First-principles data

tetragonal KMnBr<sub>2</sub>Cl [#123] by r2SCAN+U+rVV10 => energy of formation -1.64 eV per atom
cubic ScRhIr<sub>6</sub> [#225] by DFT (r2SCAN) => energy of formation -0.37 eV per atom
HoNiAl [P-62m] by DFT (r2SCAN) => energy of formation -0.63 eV per atom
Ca2BN2F [Pnma] by DFT (r2SCAN) => energy of formation -2.10 eV per atom
monoclinic Y<sub>5</sub>Cu [#12] by DFT (r2SCAN) => energy of formation -0.01 eV per atom
CaEuAu2Sb2 [P3m1] by r2SCAN+rVV10 => energy of formation -0.95 eV per atom
rhombohedral Sr<sub>2</sub>Pt<sub>2</sub>Zn<sub>15</sub> [#166] by DFT (r2SCAN) => energy of formation -0.31 eV per atom
orthorhombic BaCrSe<sub>3</sub> [#20] by r2SCAN+rVV10 => energy of formation -1.34 eV per atom
LaAlSn2 [P4/mmm] by DFT (r2SCAN) => energy of formation -0.47 eV per atom
Rh3PtB [C2/m] by DFT (r2SCAN) => energy of formation -0.14 eV per atom
monoclinic CaNi<sub>3</sub>As<sub>2</sub> [#12] by DFT (r2SCAN) => energy of formation -0.59 eV per atom
monoclinic Sr<sub>2</sub>Pt<sub>3</sub>Al<sub>9</sub> [#15] by DFT (r2SCAN) => energy of formation -0.81 eV per atom
Pd3Al2 [I4/mmm] by DFT (r2SCAN) => energy of formation -0.85 eV per atom
tetragonal La<sub>4</sub>In<sub>2</sub>O [#139] by DFT (r2SCAN) => energy of formation -1.25 eV per atom
monoclinic C<sub>14</sub>H<sub>16</sub>BrNO<sub>4</sub> [#4] by r2SCAN+rVV10 => energy of formation -0.27 eV per atom
cubic CaZn<sub>3</sub>Sn<sub>4</sub>O<sub>12</sub> [#204] by DFT (r2SCAN) => energy of formation -1.88 eV per atom
Ba3MnO5 [I4/mcm] by r2SCAN+U => energy of formation -2.64 eV per atom
hübnerite (manganese tungstate) by r2SCAN+U => energy of formation -2.25 eV per atom [measured: formation enthalpy = -1305 kJ/mol, or -2.255 eV/atom (powder, 298.15 K)]
tetragonal SrY<sub>2</sub>Ru [#123] by DFT (r2SCAN) => energy of formation -0.16 eV per atom
orthorhombic Y<sub>5</sub>Ge<sub>2</sub>Bi<sub>2</sub> [#64] by r2SCAN+rVV10 => energy of formation -1.05 eV per atom
NdMnSbO [P4/nmm] by DFT (r2SCAN) => energy of formation -1.93 eV per atom
CuClF [Pmmn] by r2SCAN+U+rVV10 => energy of formation -1.26 eV per atom
tetragonal CuZn<sub>8</sub> [#139] by DFT (r2SCAN) => energy of formation 0.01 eV per atom
tetragonal Y<sub>2</sub>CoIr<sub>4</sub>Si<sub>3</sub> [#115] by DFT (r2SCAN) => energy of formation -1.01 eV per atom